Q: What does PBE give for YInGeSiO7 (space group P1) (+2% biaxial strain in the (001) plane)?
A: The electron effective mass is 0.40 m_0.

Q: What does PBE give for Y₃Sc₂InN₆ (space group Pm) (shear strain of +3.6% between the [100] and [010] directions)?
A: The electron effective mass is 0.25 m_0.

Task: estimate the GLLB-SC result for Ga4AlAs5 (space group Cm).
Answer: electron effective mass 0.05 m_0

Task: estimate the PBE+D3(BJ) result for In₃Se₂S (space group Cm).
Answer: electron effective mass 0.09 m_0

Task: estimate the LDA result for Sc2GaAl2Sb5 (space group Cm) (Cm order with 50% unlike pairs).
Answer: electron effective mass 0.66 m_0

Q: What does PBEsol give for ZnTe (space group P6₃mc) (+1.5% [112̄0] uniaxial strain)?
A: The electron effective mass is 0.09 m_0.
Experiment gives unstrained ZnTe (F-43m) an electron mass of 0.13 m_e.

Task: estimate the PBEsol result for α-SnSe (+2.4% biaxial strain parallel to (100)).
Answer: electron effective mass 0.19 m_0

Task: estimate the PBEsol result for InAlSb₂ (space group Cm) (+2% [001] uniaxial strain).
Answer: electron effective mass 0.04 m_0

Task: estimate the GLLB-SC result for LiBiPb₂O₆ (space group R3) (-1.5% biaxial strain parallel to (0001)) (remark: doubtful).
Answer: electron effective mass 4.47 m_0

Q: What does LDA give for orthorhombic SiS₂ (under an applied pressure of 2 GPa)?
A: The electron effective mass is 0.70 m_0.

Task: estimate the r2SCAN result for NaScSe₂O₆ (space group Pnma) (shear strain of +4.5% between the [010] and [100] directions) (remark: doubtful: two programs disagree under PBEsol).
Answer: electron effective mass 3.02 m_0

Q: What does PBEsol give for Cd₃HgS₂Se₂ (space group Pmm2) (remark: doubtful: the gap is so narrow that the bands may be inverted)?
A: The electron effective mass is 0.04 m_0.

Q: What does optB88-vdW give for Cs₂NaYCl₆ (space group Fm3̄m)?
A: The electron effective mass is 2.08 m_0.

Q: What does PBEsol give for MgCdAlGa3S8 (space group R3m)?
A: The electron effective mass is 0.51 m_0.

Q: What does PBE give for Ga₅AlN₆ (space group Cm) (+3% biaxial strain parallel to (100))?
A: The electron effective mass is 0.16 m_0.

Q: What does optB88-vdW give for In₂GaAlO₆ (space group R3) (-1% [0001] uniaxial strain)?
A: The electron effective mass is 0.24 m_0.